{"formula": "Laves phase CsBi2", "case": "on the lattice of RbBi2", "xc": "WC", "remark": "doubtful: the k-mesh, or the interpolation on it, may be too coarse", "density of states N(E) averaged over approximately EF ± 0.2 eV [states/eV per atom]": 0.729}
{"formula": "TaNbRu2", "sg": "P4/mmm", "xc": "r²SCAN", "density of states N(E) averaged over approximately EF ± 0.2 eV [states/eV per atom]": 1.018, "average Fermi velocity [10⁵ m/s]": 4.849}
{"formula": "NbZr2N3", "sg": "P-3m1, trigonal", "xc": "GGA-PBEsol", "crystal density [g/cm³]": 7.749, "average distance from each atom to its closest neighbor [Å]": 2.237, "cell parameter a [Å]": 3.183, "lattice parameter c [Å]": 7.750, "Nb-site bond length averaged over the 6 nearest neighbours [Å]": 2.216}
{"formula": "IrCoNi2Si4", "sg": "Pm, monoclinic", "case": "-3% biaxial strain in the (001) plane", "xc": "GGA-PBE", "density of states N(E) averaged over approximately EF ± 0.2 eV [states/eV per atom]": 0.358, "total energy per atom referenced to zero strain [meV/atom]": 23.70, "direction-averaged in-plane stress σip (positive for tension) [GPa]": -10.17}
{"formula": "WMoCo6", "sg": "P-6m2, hexagonal", "case": "+1.6% biaxial strain in the (11-20) plane, other dimensions held", "xc": "GGA-PBE", "density of states N(E) averaged over approximately EF ± 0.2 eV [states/eV per atom]": 0.742, "spin polarization ratio near the Fermi energy [%]": -13.69, "largest single-site spin moment (m_max) [Bohr magnetons]": 0.418, "total energy per atom referenced to zero strain [meV/atom]": 10.92, "direction-averaged in-plane stress σip (positive for tension) [GPa]": 9.436}
{"formula": "HgCd2S2Se", "sg": "P3m1, trigonal", "xc": "DFT-LDA", "formation energy per atom [eV/atom]": -0.53}
{"formula": "MgCdCl4", "case": "nanosheet", "xc": "GGA-PBE", "average distance from each atom to its closest neighbor [Å]": 2.559, "vertical distance between the top and bottom atoms [Å]": 2.856, "cell parameter a [Å]": 3.769, "lattice parameter b [Å]": 6.572, "Cd-site bond length averaged over the 6 nearest neighbours [Å]": 2.654}
{"formula": "V8Co2O15F5", "sg": "Amm2, orthorhombic", "xc": "r²SCAN", "total magnetic moment per atom [Bohr magnetons per atom]": 0.50}
{"formula": "rock-salt MgO", "xc": "GW (G₀W₀@PBE)", "calculated energy band gap [eV]": 7.36, "observed": "band gap = 7.8 eV"}
{"formula": "NbReSn2S8", "sg": "Pmm2", "xc": "PBE+D3(BJ)", "calculated energy band gap [eV]": 0.00}
{"formula": "KNbH3", "sg": "Pm-3m", "xc": "PET-OMat-S (machine-learned potential)", "Voigt-Reuss-Hill Poisson ratio ν_VRH": 0.212, "isotropic aggregate VP [km/s]": 5.586, "S-wave velocity of the polycrystalline material [km/s]": 3.377, "Debye temperature from elastic constants [K]": 468.5}
{"formula": "P2Se3", "sg": "P21/c, monoclinic", "case": "+2.4% uniaxial strain along [100]", "xc": "PBE+D3(BJ)", "cell parameter a [Å]": 5.627, "lattice parameter b [Å]": 13.13, "crystal density [g/cm³]": 3.994, "average distance from each atom to its closest neighbor [Å]": 2.304, "minimum first-shell coordination distance d_min of P [Å]": 2.296, "longest P bond length in the first coordination shell [Å]": 2.356}